First-principles data

Within optB86b-vdW, fluorite-type cobalt disilicide (111) (18.4 Å thin film) is found to have a workfunction of 5.24 eV. Measurements on CoSi2 (Fm-3m) find a work function of 4.77 eV (photoemission in ultrahigh vacuum).
The (001) surface of C54 TiGe2 (Fddd) (11.0 Å film) was studied in GGA-PBE, where its workfunction equals 4.09 eV.
Within GGA-PBE, the (001) surface of Ca2Sn (Pnma) (19.2 Å film) is found to have a workfunction of 3.22 eV.
V<sub>2</sub>N<sub>3</sub> (10-10) (P-3m1) (4.8 Å thin film) was studied in r²SCAN, where its workfunction equals 3.89 eV.
Within BLYP, BaMgGe (100) (P4/nmm) (11.6 Å thin film) is found to have a workfunction of 2.62 eV.
cubic Pt<sub>3</sub>Al (111) (6.7 Å thin film) was studied in GGA-PBEsol, where its workfunction equals 5.28 eV.
Within GGA-PBE, a sheet of graphite (C) (P63/mmc) (2 layers) (remark: doubtful) is found to have a workfunction of 4.13 eV. When C (graphene, P63/mmc) is measured, the work function is 4.5 eV (monolayer, UPS).
AuNiSn (001) (I4/mmm) (12.5 Å thin film) was studied in r²SCAN, where its workfunction equals 4.51 eV.